HSE06 hybrid DFT predicts that PbZnS2 (R-3m) (pressure: 4 GPa) has a calculated energy gap of 0.60 eV.

DFT (PBE) gives ordered AlAs0.5Sb0.5 (Pmn2_1) (-3% strain applied along the [010] axis) a calculated energy gap of 0.92 eV.

PBE+U predicts that CsFeGeO4 (P6_3) has a net spin moment of 0.00 μB per atom.

DFT-LDA gives In2NP (P-6m2) (remark: doubtful) an electronic DOS in a window of about ±0.2 eV centered on the Fermi energy of 0.164 states/eV per atom.

DFT (PBE) gives CaCN2 (R-3m) (+1.5% shear strain between [0001] and [1-100]) a static relative permittivity of 8.4.

DFT (PBE) gives Zn3SiO5 (P4/nmm) ((001) biaxial strain, ε = -1%) an electron effective mass of 0.28 m_0.

PBE+D3 gives MgZnO2 (C2/m) (-3.6% uniaxial strain along [100]) a calculated E_g^dir of 2.449 eV. In experiments on MgZnO2 (alloy, P63mc), the band gap is 4.5 eV (film).

PBE+D3(BJ) predicts that potassium metal (K) (Fm-3m) (remark: doubtful: the k-mesh, or the interpolation on it, may be too coarse) has an electronic DOS in a window of about ±0.2 eV centered on the Fermi energy of 0.762 states/eV per atom and a Fermi-surface average of v_F of 8.051 10⁵ m/s.

rigid-ion Morse (force field) gives Mg3ZnO4 (P-6m2) a cell volume per atom of 11.2 A^3/atom.

MACE-MPA-0 (machine-learned potential) predicts that CsNaSe (F-43m) (remark: without LO-TO splitting) has a highest optical phonon frequency at Γ of 95 cm^-1.

r2SCAN meta-GGA gives an atomically thin sheet of HfSTe a VBM depth below vacuum of 4.86 eV.

DFT (PBE) predicts that La5Fe6Co13 (R-3m) has a largest local spin magnetic moment μ_spin of 2.490 Bohr magnetons.